Simulation summary

Crystal & Symmetry & Case & Theory & Computed E$_g$ [eV] & measured \\
\hline
2H-tungsten telluride & - & - & B3PW91 & 1.7 & WTe2 (1T', 6-layer polytype): band gap = 0.06 eV (quantum spin Hall monolayer on bilayer graphene/6H-SiC, scanning tunneling spectroscopy) \\
As$_2$Ga$_6$PSb$_3$ & P31m & at the lattice parameters of Al$_6$As$_2$PSb$_3$ & GGA-PBE & 0.0 & - \\
4H-tin(IV) sulfide & - & - & HSE06@PBE & 1.9 & band gap = 2.22 eV (4-layer polytype, optical absorption) \\
Ga4Cl7 & R-3m & - & r²SCAN & 3.4 & - \\
lutetium tantalate & P$\bar{4}$m2 & - & HSE & 3.9 & - \\
Bi$_2$IO$_4$Pr & P4/mmm & -0.5% uniaxial strain parallel to [100] & GGA-PBEsol & 0.0 & - \\
Al$_3$As$_2$P & I$\bar{4}$m2 & +1.5% uniaxial strain parallel to [100] & HSE06@PBE & 2.0 & - \\
S$_3$TeW$_2$ & Imm2 & - & r²SCAN+rVV10 & 0.5 & - \\